In experiments on CrB (orthorhombic, Bf type, Cmcm), the band gap is 0 eV (metallic, no gap). We ran r2SCAN+rVV10 on tetragonal chromium monoboride and found that its calculated VBM–CBM gap is 0.00 eV.
Experimentally, undoped SnS1.25Se0.75 (alloy, P-3m1) has an optical gap of 1.71 eV (300 K, piezoreflectance). We ran DFT-HSE06 on a neutral Se_Sn center (site 2 of 4) in ordered SnS1.25Se0.75 in P3m1, no. 156 (36-atom cell) and found that its calculated widest DOS gap near the Fermi level E_F is 1.283 eV and its calculated energy gap between occupied and unoccupied states is 1.283 eV.
When Pd3Ni5 in Pm is calculated with EAM (force field), the Hill shear modulus is 49.00 GPa, the Hill Young's modulus E_H is 131.8 GPa and the polycrystalline Poisson's ratio ν (Hill average) is 0.344.
When the (110) surface of AlCo2Ti in P4/mmm, no. 123 (4.1 Å film) is calculated with DFT-PBEsol, the electronic DOS in a window of about ±0.2 eV centered on the Fermi energy is 0.852 states/eV per atom.
When the (010) surface of CdHgZnTe3 in Cm (4.6 Å film) is calculated with GLLB-SC, the calculated minimum direct energy gap is 2.852 eV.
When a Cd_Ni center in nickel oxide (NiO) in R-3m, no. 166 (1 in 14) is calculated with DFT-PBEsol, the total spin magnetic moment of the cell is 2.003 μB and the maximum local spin moment is 1.295 μB.
We ran HSE06@PBE on a (110) film of InP (about 8 Å thick, with Sb for the outermost P) and found that its calculated minimum direct energy gap is 1.200 eV.
In the lab, SiO2 (amorphous) shows an ionisation energy of 9.4 eV. We ran DFT-PBE on the (0001) surface of α-quartz silica in P3121, no. 152 (9.1 Å film) and found that its ionization potential (IP) is 8.34 eV.
We ran PET-MAD-S 1.6 (machine-learned potential) on the (100) surface of matlockite (PbFCl) (10.2 Å film) and found that its E_surf is 0.38 J m⁻².
We ran WC on the (100) surface of MgCd2S3 in Pmn21 (6.1 Å film) and found that its ionization potential (IP) is 6.01 eV.
When a neutral V_Se center in Sr3SeTe2 in P-6m2, no. 187 (24-atom cell) is calculated with HSE03, the calculated widest DOS gap near the Fermi level E_F is 1.667 eV, the calculated energy gap between occupied and unoccupied states is 0.373 eV, the total spin magnetic moment of the cell is 0.000 μB and the maximum local spin moment is 0.000 μB.
When the (11-20) surface of zinc tin nitride (ZnSnN2) in P-6m2, no. 187 (3.7 Å film) is calculated with DFT-PBE, the E_surf is 0.89 J m⁻².
When the (11-20) surface of CaCuP in P63/mmc (4.0 Å film) is calculated with DFT-PBE, the electron affinity is 2.91 eV.
When a neutral V_S center (2-fold site) in NbGaS2Se2 in Pm, no. 6 (24-atom cell, from the pure elements) is calculated with DFT-r2SCAN (remark: doubtful: it includes the strain energy of another functional's geometry), the defect formation energy is 0.92 eV.
In the lab, NiSi (Pnma) shows a volume of 12.10 Å³/atom (diffraction). We ran DFT-r2SCAN on nickel monosilicide (NiSi) in Pmmn, no. 59 and found that its cell volume per atom is 11.3 Å³/atom.
When the (010) surface of calcium metavanadate (CaV2O6) in C2/m, no. 12 (7.3 Å film) is calculated with HSEsol, the electron affinity is 4.01 eV.